Computed values

| compound | space group | case | functional | remark | result | observed |
|---|---|---|---|---|---|---|
| ordered Li3OCl0.5Br0.5 | P4/mmm, tetragonal | (001) in-plane biaxial strain of -2% | DFT (r2SCAN) | without LO-TO splitting | top zone-centre optical mode 577 cm-1 | - |
| gamma-MoC | P-6m2 | - | PBE+SOC | - | atomic volume 10 Å3/atom | - |
| K2Te | Fm-3m, cubic | (110) in-plane biaxial strain of +1% | DFT (PBE) | - | E(ε) − E(0) 0.665 meV atom⁻¹; mean biaxial stress (tension positive) 0.230 GPa | - |
| ordered Cd0.2Mg0.8O | I-4m2, tetragonal | (001) in-plane biaxial strain of -0.8% | DFT (r2SCAN) | - | out-of-plane strain normal to (001) 1.180 % | - |
| SbVBr8 | P2, monoclinic | - | DFT (LDA) | - | atomic volume 28 Å3/atom | - |
| SnPtS4 | P2/m, monoclinic | (001) in-plane biaxial strain of -1.5% | MACE-MPA-0+D3(BJ) (machine-learned potential) | without LO-TO splitting | top zone-centre optical mode 331 cm-1 | - |
| TlGaTi2S6 | Pmm2, orthorhombic | - | DFT (PBEsol) | doubtful: the gap is so narrow that the bands may be crossed or inverted | computed VBM–CBM gap 0.1 eV | - |
| CsKMoF6 | F-43m, cubic | - | CHGNet 0.3.0 (machine-learned potential) | - | atomic volume 20 Å3/atom | - |
| Ti2SiGe | Pmmm | +3% biaxial strain in the (001) plane | PET-OMat-S (machine-learned potential) | - | atomic volume 16 Å3/atom | - |
| GeYSbS4 | I-4m2, tetragonal | constrained to the GeBiSbS4 lattice | DFT (PBE) | - | average nearest-neighbour interatomic distance 2.727 angstrom; average distance from the Y site to its 6 nearest neighbors 2.760 angstrom | - |
| Ni3GeSi2 | P21/m, monoclinic | (001) in-plane biaxial strain of +2% | DFT (PBEsol) | - | longest Ge bond length in the first coordination shell 2.751 angstrom; out-of-plane strain normal to (001) -2.275 % | - |
| Ba2BiTaO6 | Pmm2 | - | DFT (PBE) | - | longest Bi bond length in the first coordination shell 2.460 angstrom | - |
| NiZrO3 | R-3, rhombohedral | - | DFT (r2SCAN) | - | highest spin moment of any atom 1.690 μ_B | - |
| monoclinic HfO2 | - | - | DFT (r2SCAN) | - | computed VBM–CBM gap 4.5 eV | band gap = 6.0 eV (monoclinic, approximate) |
| W8CoPtSi2 | P422, tetragonal | - | DFT (PBEsol) | - | DOS within ~0.4 eV of E_F 0.524 states/eV per atom | - |
| Co2NiAgAl4 | Pmmm, orthorhombic | uniaxial [100] strain of -1.5%, laterally clamped | DFT (PBE) | - | DOS within ~0.2 eV of E_F 0.390 states/eV per atom; electron spin polarization in an energy window around E_F 4.73 %; highest spin moment of any atom 0.572 μ_B | - |
| Au2In6Sn | P-3m1, trigonal | - | DFT (PBE) | - | computed VBM–CBM gap 0.0 eV | - |
| MnIr3 | Cmcm, orthorhombic | (001) in-plane biaxial strain of +1% | DFT (PBEsol) | - | atomic volume 14 Å3/atom | - |
| olivine LiMnPO4 | - | biaxially strained by +2.4% in the (001) plane, cell otherwise fixed | DFT (PBE) | doubtful | m_e* 2.49 mₑ | - |
| ordered PbGe0.25Sn0.75 | P2, monoclinic | uniaxially strained by -1% along [001] | DFT (r2SCAN) | - | longest Pb bond length in the first coordination shell 2.965 angstrom; mean transverse normal strain 0.367 % | - |
| ScTaO4 | P21, monoclinic | - | GW (G0W0 from PBE) | - | computed lowest direct band-gap energy E_dir 4.617 eV | - |
| In2GaN3 | I4/mmm, tetragonal | constrained to the Sc2GaN3 lattice | PBEsol0 | - | computed lowest direct band-gap energy E_dir 3.672 eV | - |
| Co3ZnC | Pm-3m, cubic | - | DFT (r2SCAN) | doubtful | Hill shear modulus 75.44 GPa; E_VRH 198.0 GPa; C11 344.0 GPa; C12 91.29 GPa; C44 52.70 GPa; Voigt-Reuss-Hill Poisson ratio ν_VRH 0.312 | - |
| Au3La | P4/mmm, tetragonal | - | PET-OMAD-S (machine-learned potential) | without LO-TO splitting | top zone-centre optical mode 120 cm-1 | - |
| Mn2SeTe | P-6m2 | - | MACE-MPA-0 (machine-learned potential) | not the ground state | Hill shear modulus 24.02 GPa; E_VRH 61.28 GPa; C11 77.52 GPa; C12 36.72 GPa; C13 27.62 GPa; C33 71.88 GPa | - |
| GeSe | - | 2D slab, under an in-plane biaxial strain of -1.5% | PET-OMAD-S (machine-learned potential) | - | E(ε) − E(0) 3.917 meV atom⁻¹; mean in-plane stress (σ_xx + σ_yy)/2 (negative in compression) -1.087 N/m | - |
| ordered In0.75Ga0.25Se | Cm, monoclinic | - | PBE+D3(BJ) | - | m_e* 0.07 mₑ | - |
| W4N3 | I4/mmm, tetragonal | - | SevenNet-0 (machine-learned potential) | without LO-TO splitting | top zone-centre optical mode 455 cm-1 | - |
| GaAlNP | Pmm2, orthorhombic | uniaxially strained by -1% along [100] | MACE-MPA-0 (machine-learned potential) | - | E(ε) − E(0) 0.535 meV atom⁻¹; σ_uniaxial (tensile > 0) -1.113 GPa | - |
| CoZnRhO4 | P4122, tetragonal | - | PBE+U | - | magnetic moment 0.3 μB per atom | - |
| ordered In0.6Al0.4P | I-4m2, tetragonal | (001) in-plane biaxial strain of +2% | HSE03 | - | computed VBM–CBM gap 1.8 eV | In0.6Al0.4P (alloy, P63mc): band gap = 2.23 eV (nanostructure, 300 K, photoluminescence) |
| ordered K0.5Li3.5NiO3 | C2/m, monoclinic | - | PBE+U | - | atomic volume 11 Å3/atom | - |